In the lab, HfC (Fm-3m) shows a bulk modulus of 241 GPa (298 K). rock-salt hafnium monocarbide in Fm-3m was studied in AM05, where its bulk modulus B0 equals 256 GPa.

Within DFT (PBE), Ti2V6C5 in R-3m is found to have a lattice constant a of 5.904 angstrom and a cell length c of 14.08 angstrom.

ZrSi2O6 in C222 was studied in PBE0, where its computed VBM–CBM gap equals 7.42 eV.

InAlSb2 in R3m (ε = -3% along [0001], all other strain components zero) was studied in GW (G₀W₀@PBE), where its computed VBM–CBM gap equals 0.96 eV.

Experiment gives unstrained AlN (P63mc) a volume of 10.43 Å³/atom (diffraction). Within DFT-LDA, aluminum nitride (AlN) (-1% uniaxial deformation along [11-20]) is found to have a mean atomic volume of 10.2 A^3/atom.

Within MACE-MPA-0 (machine-learned potential), NbW in Cmmm is found to have a mean atomic volume of 17.0 A^3/atom.

hexagonal close-packed titanium was studied in DFT-LDA (remark: without LO-TO splitting), where its ω_max(Γ) equals 204 1/cm.

Within PBE+D3(BJ), Sn5O6 in P21/c (+2% uniaxial strain along [001]) is found to have a maximum first-shell Sn–neighbour separation r_max of 2.156 angstrom and an average strain perpendicular to the loading direction of -0.749 %.

When unstrained Al2O3 (θ, C2/m) is measured, the band gap is 7.4 eV. Within HSE06@PBE, theta-aluminium oxide ((001) biaxial strain, ε = +2%) is found to have a computed VBM–CBM gap of 6.23 eV.

Within PET-OMAD-S (machine-learned potential), NaYAsBr in R3m ((0001) biaxial strain, ε = -2%) (remark: without LO-TO splitting) is found to have an ω_max(Γ) of 218 1/cm.

Within DFT (PBEsol), Ga3AlO6 in Cm (-1% uniaxial deformation along [010]) is found to have a maximum first-shell Al–neighbour separation r_max of 2.009 angstrom and an average strain perpendicular to the loading direction of 0.257 %.

Within DFT (PBE), Sc2AlN3 in C2/m is found to have a mean atomic volume of 10.6 A^3/atom.

Pb2HfNbO6 in I4mm was studied in MACE-MPA-0 (machine-learned potential), where its softest optical mode frequency at q = 0 (negative if unstable) equals 24.96 1/cm.

Within mBJ, Ag2MgHgAs2S6 in P1 (+1.5% uniaxial deformation along [100]) is found to have an average electron effective mass of 0.68 m_e.

BaNi2AsBi in I4mm was studied in r2SCAN meta-GGA, where its electronic density of states near the Fermi level (within about 0.2 eV) equals 0.674 states/eV per atom.

When unstrained YPO4 (I41/amd) is measured, the optical gap is 8.55 eV (powder, 7 K, exciton peak in VUV luminescence excitation spectrum). yttrium orthophosphate (YPO4) in I41/amd (fixed YAsO4 cell) was studied in HSE06@PBE, where its computed smallest direct gap equals 7.267 eV.

Ta3WVC5 in R3m was studied in PET-OMat-S (machine-learned potential), where its softest optical mode frequency at q = 0 (negative if unstable) equals 64.48 1/cm.

chromium niobate (CrNbO4) in I-4m2 ((001) biaxial strain, ε = +3%) was studied in DFT-LDA, where its electronic density of states near the Fermi level (within about 0.2 eV) equals 0.096 states/eV per atom, its degree of spin polarisation around EF equals 66.10 % and its largest on-site spin moment equals 2.719 Bohr magnetons.

Within r²SCAN+D3(BJ), Pt3TeSe5 in P3m1 ((0001) biaxial strain, ε = +2.4%) is found to have an out-of-plane strain normal to (0001) of -4.721 %.

Within WC, NbO2 in C2/m (+2.25% biaxial strain in the (001) plane, other dimensions held) (remark: doubtful: the average over energy may be far from the value at the Fermi level itself, and can even change the other way) is found to have an electronic density of states near the Fermi level (within about 0.4 eV) of 0.336 states/eV per atom.

cobalt dichloride (CoCl2) in P-3m1 (fixed CoBr2 cell) was studied in rVV10 (remark: doubtful), where its average electron effective mass equals 5.95 m_e.

Nb5Si3 in P63/mcm was studied in optB86b-vdW (remark: doubtful: the average over energy may be far from the value at the Fermi level itself, and can even change the other way), where its electronic density of states near the Fermi level (within about 0.4 eV) equals 0.690 states/eV per atom.

MgCdZn2Te4 in Pm was studied in DFT (PBE), where its ΔEf equals -0.56 eV per atom.

TaNb2P3 in I4/mmm was studied in SevenNet-l3i5 (machine-learned potential) (remark: doubtful: it relaxed to a cell whose proportions differ from the given one's by over 8%), where its ΔEf equals -0.71 eV per atom.